{"compound": "C₈H₄N₂S₂", "space_group": "P2₁/c", "system": "at p = 1.5 GPa", "method": "r2SCAN+D4", "volume [Å³/atom]": 10.6, "experimental value": "C8H4N2S2 (P21/c) at ambient pressure: volume 11.69 Å³/atom (153 K, diffraction)"}
{"compound": "La3NbO7", "space_group": "Cmcm", "system": "+2.4% uniaxial strain along [010]", "method": "MACE-MPA-0 (machine-learned potential)", "volume [Å³/atom]": 15.4, "experimental value": "unstrained La3NbO7 (Cmcm): volume 15.01 Å³/atom (diffraction)"}
{"compound": "InNi₂Y₂", "space_group": "Immm", "method": "MACE-MPA-0 (machine-learned potential)", "volume [Å³/atom]": 20.2}
{"compound": "Ga₃HfZn₃", "space_group": "R3̄m", "method": "r2SCAN+SOC", "volume [Å³/atom]": 17.7}
{"compound": "C5N4", "space_group": "R3c", "method": "PET-MAD-S 1.6+D3(BJ) (machine-learned potential)", "volume [Å³/atom]": 15.9}
{"compound": "Fe₄MnNi₃", "space_group": "Pmmm", "method": "HSE06", "remark": "doubtful: it relaxed to a cell whose proportions differ from the given one's by over 8%", "volume [Å³/atom]": 12.4}
{"compound": "Sr2Mg2SiGe", "space_group": "P21/m", "method": "PET-OMAD-S (machine-learned potential)", "volume [Å³/atom]": 25.3}
{"compound": "CuInPtSc", "space_group": "F4̄3m", "method": "HSE06", "volume [Å³/atom]": 17.1}
{"compound": "Al₅NbTi₆", "space_group": "P2/m", "method": "PET-MAD-S 1.6 (machine-learned potential)", "volume [Å³/atom]": 16.4}
{"compound": "Fe₅Mn₂Ti", "space_group": "I4/mmm", "system": "at p = 2.5 GPa", "method": "PBEsol", "remark": "doubtful", "volume [Å³/atom]": 10.8}
{"compound": "Co₃Pt₂", "space_group": "P3̄m1", "system": "biaxial ε∥ = -0.75%, (0001) plane", "method": "SOGGA11", "volume [Å³/atom]": 13.1}
{"compound": "Al₃AsGaP₃", "space_group": "R3m", "method": "MACE-MPA-0 (machine-learned potential)", "volume [Å³/atom]": 21.4}
{"compound": "VCo3", "space_group": "Pm-3m", "system": "+2% biaxial strain in the (111) plane", "method": "MEAM (force field)", "volume [Å³/atom]": 11.4, "experimental value": "unstrained VCo3 (P6/mmm): volume 11.21 Å³/atom (diffraction)"}
{"compound": "Al₂Sn₄Sr₃", "space_group": "C2/m", "method": "HSE06", "volume [Å³/atom]": 29.7}
{"compound": "CaPdSnGe", "space_group": "R3m", "method": "PBEsol", "volume [Å³/atom]": 22.9}
{"compound": "CaSnTe₂", "space_group": "P4/mmm", "method": "r2SCAN", "volume [Å³/atom]": 32.7}
{"compound": "ferroelectric lithium tantalate", "method": "SevenNet-l3i5 (machine-learned potential)", "volume [Å³/atom]": 10.9, "experimental value": "volume 10.56 Å³/atom (diffraction)"}
{"compound": "In₃La₃S₄Se₂", "space_group": "P1", "method": "PET-OMAD-S (machine-learned potential)", "volume [Å³/atom]": 27.5}
{"compound": "Au₄Ni", "space_group": "I4/mmm", "method": "r2SCAN+rVV10", "volume [Å³/atom]": 15.8}
{"compound": "BaPb₃Pd", "space_group": "I4mm", "method": "r2SCAN", "volume [Å³/atom]": 30.1}
{"compound": "CdS₄Zn₃", "space_group": "P4̄m2", "method": "Stillinger-Weber (force field)", "volume [Å³/atom]": 21.0}
{"compound": "niobium digermanide (NbGe₂)", "space_group": "I4/mmm", "system": "biaxial ε∥ = -0.75%, (001) plane", "method": "r2SCAN+D3(BJ)-ATM+SOC", "volume [Å³/atom]": 15.9}
{"compound": "CuHg₂InS₄", "space_group": "Pmn2₁", "method": "MACE-MPA-0+D3(BJ) (machine-learned potential)", "volume [Å³/atom]": 23.4}
{"compound": "Al₄Cu₂NiPt", "space_group": "Fmm2", "method": "r2SCAN", "volume [Å³/atom]": 13.0}
{"compound": "scheelite lutetium orthovanadate", "system": "biaxial ε∥ = -0.8%, (001) plane", "method": "PBEsol", "volume [Å³/atom]": 11.1, "experimental value": "unstrained LuVO4 (I41/amd): volume 12.80 Å³/atom (298 K, diffraction)"}
{"compound": "ZnAlSbSe", "space_group": "R3m", "method": "HSE06", "volume [Å³/atom]": 26.4}
{"compound": "MeCN (C₂H₃N)", "space_group": "P2₁/c", "method": "PET-OMAD-S+D3(BJ) (machine-learned potential)", "volume [Å³/atom]": 9.4, "experimental value": "volume 9.72 Å³/atom (293 K, diffraction)"}
{"compound": "Al4As3Sb", "space_group": "I-42m", "method": "vdW-DF3-opt2", "volume [Å³/atom]": 24.7}
{"compound": "C₈H₃₂B₆CrO₂", "space_group": "P2₁/c", "system": "at p = 3 GPa", "method": "r2SCAN+rVV10", "remark": "not the ground state; doubtful: the run may have ended in a false, metastable or unconverged electronic or spin state", "volume [Å³/atom]": 6.9, "experimental value": "C8H32B6CrO2 (P21/c) at ambient pressure: volume 8.84 Å³/atom (193 K, diffraction)"}
{"compound": "IrRhSi₂", "space_group": "P2₁/m", "system": "biaxial ε∥ = -0.5%, (010) plane", "method": "OFR2", "volume [Å³/atom]": 13.8}
{"compound": "Au4InSb3", "space_group": "Cmmm", "method": "BEEF-vdW", "volume [Å³/atom]": 24.7}
{"compound": "CHg₂", "space_group": "Fm3̄m", "method": "PBEsol", "volume [Å³/atom]": 17.4}